Zn3SSeTe (#44) by r2SCAN meta-GGA -> volume 23.4 Å³/atom
WTeO3Se3 (#35), at 4 GPa by DFT-LDA -> volume 21.2 Å³/atom
Ba3ZrTi2O9 (#25), +3.6% biaxial strain in the (001) plane by rigid-ion Morse (force field) (remark: doubtful) -> volume 14.2 Å³/atom
Ni2OS (#156) by DFT (PBEsol) -> volume 12.5 Å³/atom
HgZnSe2 (#160), +2% biaxial strain in the (0001) plane by Stillinger-Weber (force field) -> volume 25.8 Å³/atom
B1 indium nitride, +2.4% biaxial strain in the (001) plane by PW91 -> volume 13.3 Å³/atom; vs experiment: unstrained InN (P63mc): volume 15.39 Å³/atom (diffraction)
HgTe (F-43m) by DFT (PBE) -> volume 36.7 Å³/atom; vs experiment: volume 34.01 Å³/atom (diffraction)
Al4HfZrC5 (#160), +1.5% uniaxial strain along [11-20] by MACE-MPA-0 (machine-learned potential) -> volume 12.2 Å³/atom
SnGeSi14 (#111) by GFN1-xTB (tight binding) -> volume 22.6 Å³/atom
GaAl2Sb3 (#156), +2.4% uniaxial strain along [0001] by PET-OMAD-S (machine-learned potential) -> volume 29.4 Å³/atom
Ba2CuTe3 (#174), at 2 GPa by PET-OMAD-S (machine-learned potential) (remark: doubtful: it relaxed to a cell whose proportions differ from the given one's by over 8%) -> volume 44.2 Å³/atom
C (carbon) (#227), -1% biaxial strain in the (001) plane by AIREBO (force field) -> volume 5.5 Å³/atom; vs experiment: unstrained C (Fd-3m): volume 5.67 Å³/atom (303 K, diffraction)
Al4P2AsSb (#25), +1.5% uniaxial strain along [001] by DFT (PBEsol) -> volume 23.2 Å³/atom
InTe (indium monotelluride) (#225), at 1 GPa by PBEsol+D3 -> volume 27.9 Å³/atom; vs experiment: InTe (Fm-3m) at ambient pressure: volume 29.22 Å³/atom (diffraction)
ZnTiO3 (zinc metatitanate) (#74) by DFT-LDA -> volume 9.8 Å³/atom
WPt (#51), -2% biaxial strain in the (100) plane by CHGNet 0.3.0 (machine-learned potential) -> volume 15.4 Å³/atom
GaAlAsSb (#156), at 1.5 GPa by PBEsol+D3(BJ) -> volume 24.4 Å³/atom
RbBa2PCl2 (#187) by DFT-LDA -> volume 32.8 Å³/atom
SnNbS2Se2 (#156), at 8 GPa by PBE+D3(BJ) -> volume 18.9 Å³/atom
PbH4 (#63) by DFT (PBEsol) -> volume 11.3 Å³/atom
zinc aluminate spinel (#227) by SevenNet-0 (machine-learned potential) -> volume 9.8 Å³/atom; vs experiment: volume 9.46 Å³/atom (diffraction)
AlTaCo6 (#123) by EAM (force field) -> volume 12.4 Å³/atom
FeCo3PtNi3 (#99) by EAM (force field) -> volume 11.3 Å³/atom
W3SnS8 (#44) by rev-vdW-DF2 -> volume 19.4 Å³/atom
C54-titanium disilicide, +2.4% biaxial strain in the (001) plane by DFT (PBE) -> volume 14.8 Å³/atom; vs experiment: unstrained TiSi2 (Fddd): volume 14.14 Å³/atom (diffraction)
Na2FeCdAs2 (#115), spins alternating (110) planes by DFT (PBEsol) -> volume 20.6 Å³/atom
FeTe (P63/mmc) by DFT (PBEsol) -> volume 17.3 Å³/atom; vs experiment: volume 17.67 Å³/atom (diffraction)
TiTa (#65) by DFT (PBEsol) -> volume 17.0 Å³/atom
TaMoN2 (#166) by r2SCAN meta-GGA -> volume 10.4 Å³/atom
GaAl4Sb5 (#160) by PET-OMAD-S (machine-learned potential) -> volume 29.0 Å³/atom
WSiC2 (P3m1) by r2SCAN meta-GGA -> volume 11.5 Å³/atom
cubic strontium ferrate(IV) by DFT (PBEsol) -> volume 10.9 Å³/atom